HSE predicts that SnPb4STe4 (R-3m) (+2% biaxial strain in the (10-10) plane, other dimensions held) has a calculated band gap of 0.73 eV.
r²SCAN gives InCa2SbO6 (C2/m) (+1.6% biaxial strain in the (100) plane, other dimensions held) (remark: without LO-TO splitting) a highest zone-center phonon frequency of 709 cm-1.
BLYP+U gives VAlO4 (F-43m) (+1% biaxial strain in the (001) plane) a volume of 21.9 Å³/atom.
MS-PBEl predicts that SnLaMg (I4/mmm) (remark: doubtful: it includes the strain energy of another functional's geometry) has a formation energy of -0.68 eV/atom.
MACE-MPA-0 (machine-learned potential) gives Ca2LiSbO (P4/mmm) a bulk modulus of 57 GPa.
SevenNet-l3i5 (machine-learned potential) predicts that W2B3 (Imm2) has a lowest optical phonon at the zone centre (negative if imaginary) of 87.26 cm⁻¹.
HISS gives B2S2O9 (C2) a calculated smallest direct gap of 10.60 eV.
PBEsol+DMFT gives MoTa2N3 (R32) a calculated band gap of 0.00 eV.
r²SCAN+D3(BJ) gives AlPOSe3 (P1) a volume of 23.4 Å³/atom.
Measurements on SnO2 (P42/mnm) find a volume of 11.91 Å³/atom (diffraction). GGA-PBEsol predicts that SnO2 (P21) has a volume of 22.0 Å³/atom.
PET-OMAD-S (machine-learned potential) predicts that MoSi2-type AlAu2 (I4/mmm) (+3% biaxial strain in the (110) plane) has an energy relative to the unstrained cell of 10.70 meV/atom and a mean in-plane stress, positive in tension of 3.376 GPa.
TM predicts that CuAu-I-type MnPt (+0.75% biaxial strain in the (110) plane) has a net magnetic moment of 0.00 μB/atom.